Calculated properties

We ran DFT-PBEsol on the (010) surface plane of ordered Cd0.25Zn0.75O [Cm] (6.6 Å thin film) and found that its E_vac − E_VBM is 6.01 eV.

When the (11-20) surface plane of PbHgS2 [R3m] (8.2 Å thin film) is calculated with DFT-PBEsol, the E_vac − E_VBM is 5.28 eV.

When a two-dimensional crystal of Zr3SnS8 [P-3m1] (3-layer stack) is calculated with r2SCAN+rVV10, the E_vac − E_VBM is 6.86 eV.

We ran DFT-PBEsol on a sheet of 3R-MoS2 [R3m] (1 layer) and found that its E_vac − E_VBM is 5.99 eV. Experimentally, MoS2 (2H monolayer, P63/mmc) has an ionisation energy of 6.02 eV (monolayer, UPS).

We ran DFT-PBEsol on the (100) surface plane of Zn6SeTe5 [C2] (12.7 Å thin film) and found that its E_vac − E_VBM is 5.20 eV.

When a sheet of InTe is calculated with DFT-HSE06, the E_vac − E_VBM is 5.81 eV.

We ran HSE06@PBE on a two-dimensional crystal of ordered In0.5Ga0.5S [P-3m1] (1L) (remark: doubtful) and found that its E_vac − E_VBM is 7.07 eV.

We ran HSE03 on the (10-10) surface of Tl4V2O7 [P-3m1] (15.8 Å film) and found that its E_vac − E_VBM is 6.14 eV.